First-principles data

Formula, Space group, System, Functional, Remark, Result, lab value
BiSnSrBaO6, F-43m, -, HSE, -, average DOS within approximately ±0.2 eV of the Fermi level 0.095 states/eV per atom, -
Li9NSe3, Pm-3m, -, MACE-MPA-0+D3(BJ) (machine-learned potential), -, formation energy -1.1 eV atom⁻¹, -
wurtzite ZnPo, -, +3% (0001) biaxial strain, PET-MAD-S 1.6 (machine-learned potential), -, strain energy E_s 14.37 meV per atom; mean biaxial stress (tension positive) 2.296 GPa, -
ordered Mg0.5Zn0.5O, C2/m, -3% (001) biaxial strain, r²SCAN, -, strain energy E_s 21.54 meV per atom; mean biaxial stress (tension positive) -12.50 GPa, -
ordered Hf1.5Ti1.5Ir, R32, -, GGA-PBEsol, -, atomic volume 17 Å³/atom, -
delafossite GaAgO2, R-3m, +2.25% (0001) biaxial strain, HSE, -, unit-cell parameter a 3.070 Å; unit-cell parameter c 18.43 Å; crystal density 6.942 g/cm³; mean nearest-neighbor separation 2.042 Å; shortest bond length from Ag to its first coordination sphere 2.095 Å; longest Ag bond length in the first coordination shell 2.095 Å, "unstrained GaAgO2 (3-layer polytype, R-3m): a = 2.989, c = 18.523 Å (powder XRD)"
Cu5MnP, P4/mmm, -, GGA-PBEsol, -, unit-cell parameter a 3.769 Å; unit-cell parameter c 6.236 Å; crystal density 7.568 g/cm³; mean nearest-neighbor separation 2.395 Å, -
PdHf2C, Cmcm, -, r²SCAN, -, formation energy -0.9 eV atom⁻¹, -
Cu2KCsC4, P4/mmm, +0.5% (001) biaxial strain, GGA-PBEsol, -, atomic volume 26 Å³/atom, -
NiAs-type NbS, -, [1-100] axis strained uniaxially by +3%, PBEsol+DMFT, -, computed electronic band gap 0.0 eV, -
GeI3, R-3, -, GLLB-SC, -, computed electronic band gap 3.2 eV, -
Si3CS8, C2, -, GGA-PBEsol, -, atomic volume 24 Å³/atom, -
RuTiBaO6, P-31c, -, GGA-PBEsol, -, atomic volume 14 Å³/atom, -
GaNiPt4, Cmmm, spin-paired calculation, TM, -, average DOS within approximately ±0.4 eV of the Fermi level 0.870 states/eV per atom, -
As2Se3, C2/m, at a pressure of 1.5 GPa, HSE06+D3, -, effective mass of electrons 0.16 m₀, As2Se3 (phase not stated) at ambient pressure: electron mass 0.36 m_e
ZrP2O6H2, P-3m1, -, r2SCAN+D3(BJ), -, directionally averaged hole effective mass (harmonic mean) 1.847 m₀, -
Sr2InBi5, I4/mmm, started as Fmmm, rMS-RPBEl, -, computed electronic band gap 0.0 eV, -
GaInSc2N4, Ima2, at a pressure of 2.5 GPa, r²SCAN, -, computed min. direct gap 2.440 eV, -
Li, Im-3m, -, GW (G0W0 from PBE), -, average DOS within approximately ±0.2 eV of the Fermi level 0.497 states/eV per atom; average Fermi velocity 8.091 10⁵ m/s, -
PbH3Br, Cmc2_1, at a pressure of 2.5 GPa, rVV10, doubtful, directionally averaged hole effective mass (harmonic mean) 0.792 m₀, -
Ti3SrBa2O9, Amm2, "(010) plane strained biaxially by -4.5%, remaining dimensions unchanged", r²SCAN, doubtful, directionally averaged hole effective mass (harmonic mean) 1.131 m₀, -
In3BAs2Sb2, Pmm2, -, WC, -, average DOS within approximately ±0.2 eV of the Fermi level 0.141 states/eV per atom, -
MnRb2F4, I4/mmm, -, r²SCAN, -, "crystal density 4.053 g/cm³; mean nearest-neighbor separation 2.303 Å; unit-cell parameter a 4.228 Å; unit-cell parameter c 13.84 Å; ⟨d_NN⟩ (Rb site, 9-fold coordination) 2.940 Å", "density 3.987 g/cm³ (K2NiF4 type, X-ray density), a = 4.215, c = 13.77 Å (tetragonal K2NiF4 type)"
NiFr2H4, I4/mmm, same cell size and shape as Fr2PtH4, HSE, -, computed electronic band gap 2.4 eV, -